DFT results

rev-vdW-DF2 predicts that litharge (plumbous oxide) (uniaxial strain ε = -3% along [001]) has a cell volume per atom of 20 Å^3/atom. As measured, unstrained PbO (P4/nmm) has a volume of 19.64 Å³/atom (diffraction).